Crystal; Space group; System; Method; Remark; Result; experiment
hexagonal ScTeH; P6̄m2, No. 187; -; mTASK; -; calculated Eg^dir 1.603 eV; -
trigonal PtZrHfSe₆; P3m1, No. 156; (0001) in-plane biaxial strain of +1%, no out-of-plane cell relaxation; rev-vdW-DF2; doubtful: the gap is so narrow that the bands may be crossed or inverted; calculated Eg^dir 0.800 eV; -
orthorhombic SiS₂; Ibam, No. 72; -; rev-vdW-DF2; -; V/N 24.1 Å³ per atom; volume = 24.65 Å³/atom (diffraction)
W3Cu2Al3; P3m1; -; GGA-PBEsol; -; ρ(300 K) 87.0 μΩ·cm; -
tetragonal AgLi₂NaI₄; I4̄2m, No. 121; -4.5% [110] uniaxial strain, lateral dimensions fixed; HSE; -; calculated band gap Eg 4.18 eV; -
In2Al2PSb3; P-4m2; -; DFT-LDA; -; lowest ω_opt(Γ) (< 0 if imaginary) 45.75 cm-1; -
Pt2CdGa; P4/mmm; -; GGA-PBEsol; -; "D(E) averaged from about 0.2 eV below to about 0.2 eV above EF 0.280 states/eV per atom; Hill shear modulus 45.98 GPa; polycrystalline Young's modulus (Hill) 127.1 GPa; elastic tensor component C11 247.7 GPa; elastic tensor component C12 122.3 GPa; elastic tensor component C13 162.9 GPa"; -
hexagonal TaN; P6̄2m, No. 189; biaxially strained by -1.6% in the (0001) plane; r²SCAN; -; V/N 11.1 Å³ per atom; unstrained TaN (P-62m): volume = 11.34 Å³/atom (diffraction)
tetragonal AlInB₂N₄; I4̄2m, No. 121; -; TASK; -; calculated band gap Eg 3.81 eV; -
rhombohedral BiLaBa₂O₆; R3̄, No. 148; -; WC; -; V/N 17.1 Å³ per atom; -
monoclinic Hf₄AsPTe₄; C2/m, No. 12; -; BEEF-vdW; -; "D(E) averaged from about 0.4 eV below to about 0.4 eV above EF 0.341 states/eV per atom; enthalpy of mixing ΔH_mix from the R3̄m end members Hf₂PTe₂ and Hf₂AsTe₂ 0.849 meV per atom"; -
monoclinic Na₂KPO₃S; Cm, No. 8; -; MACE-MPA-0 (machine-learned potential); -; heat of formation -1.98 eV per atom; -
triclinic SrCl₄; P1̄, No. 2; -; r²SCAN; -; hole effective mass (harmonic mean over directions) 2.253 m0; -
tetragonal NiRhCaGe₂; I4̄m2, No. 119; -; GGA-PBEsol; -; "D(E) averaged from about 0.2 eV below to about 0.2 eV above EF 0.610 states/eV per atom; Hill shear modulus 43.93 GPa; polycrystalline Young's modulus (Hill) 115.7 GPa; elastic tensor component C11 153.3 GPa; elastic tensor component C12 60.25 GPa; elastic tensor component C13 92.56 GPa"; -
rhombohedral HgCd₄S₄Se; R3m, No. 160; -; LAK; -; calculated Eg^dir 0.790 eV; -
monoclinic Pb₅SrTe₆; C2/m, No. 12; biaxially strained by +3% in the (010) plane; GGA-PBEsol; -; "total energy per atom referenced to zero strain 14.28 meV per atom; mean in-plane normal stress in the tension-positive convention 2.140 GPa"; -
cubic IrNaCs₂Cl₆; Fm3̄m, No. 225; -; GGA-PBEsol; -; "hole effective mass (harmonic mean over directions) 2.563 m0; Hill shear modulus 12.78 GPa; polycrystalline Young's modulus (Hill) 32.47 GPa; elastic tensor component C11 43.61 GPa; elastic tensor component C12 13.57 GPa; elastic tensor component C44 11.47 GPa"; -
LaInS2; R-3m; -; DFT-LDA; -; effective mass of electrons 1.03 m0; -
rhombohedral Al₃NiW₂; R3̄m, No. 166; uniaxially strained by -4.5% along [0001]; r²SCAN; without LO-TO splitting; top zone-centre optical mode 595 cm-1; -
rhombohedral PtPdSr₂; R3m, No. 160; -; r²SCAN; without LO-TO splitting; top zone-centre optical mode 192 cm-1; -
tetragonal ordered BeSe₀.₂₅Te₀.₇₅; P4̄m2, No. 115; 4 GPa; GFN1-xTB (tight binding); -; V/N 19.5 Å³ per atom; -
rock-salt SnSe; Fm3̄m, No. 225; +2.4% [110] uniaxial strain, lateral dimensions fixed; DFT-LDA; -; "total energy per atom referenced to zero strain 4.204 meV per atom; uniaxial tensile stress (negative in compression) 2.353 GPa"; -
orthorhombic ZnHg₄Se₄Te; Imm2, No. 44; -; MACE-MPA-0 (machine-learned potential); -; bulk modulus B 41 GPa; -
hexagonal CuScSi; P6̄2m, No. 189; -; MS1; -; D(E) averaged from about 0.2 eV below to about 0.2 eV above EF 0.177 states/eV per atom; -
rhombohedral Ga₃In₂As₄Sb; R3m, No. 160; -; HSE; -; calculated band gap Eg 0.00 eV; -
WPdNi4; F-43m; -; r²SCAN; -; "D(E) averaged from about 0.2 eV below to about 0.2 eV above EF 0.783 states/eV per atom; directionally averaged bare plasma frequency 2.393 eV; ρ × λ (directional average) 19.39 10⁻¹⁶ Ω m²"; -
trigonal AlYN₂; P3m1, No. 156; -; rSCAN; -; V/N 14.1 Å³ per atom; -
cubic Pd; Fm3̄m, No. 225; biaxially strained by -0.75% in the (111) plane; TPSS; -; "ab-plane ρ × λ 4.024 10⁻¹⁶ Ω m²; ρλ product along [001] 4.631 10⁻¹⁶ Ω m²; total energy per atom referenced to zero strain 1.570 meV per atom; mean in-plane normal stress in the tension-positive convention -2.406 GPa"; -
tetragonal ZrMo₄N₄; I4/m, No. 87; -; GGA-PBEsol; -; V/N 10.9 Å³ per atom; -
cubic NbTiSrBaO₆; F4̄3m, No. 216; -; GGA-PBEsol; -; V/N 12.7 Å³ per atom; -
PbTi2SnO6; Amm2; +3.6% biaxial strain in the (001) plane, other dimensions held; DFT-LDA; -; calculated band gap Eg 1.24 eV; -
tetragonal GaIr₂TiLa; I4̄m2, No. 119; -; HISS; -; bulk modulus B 151 GPa; -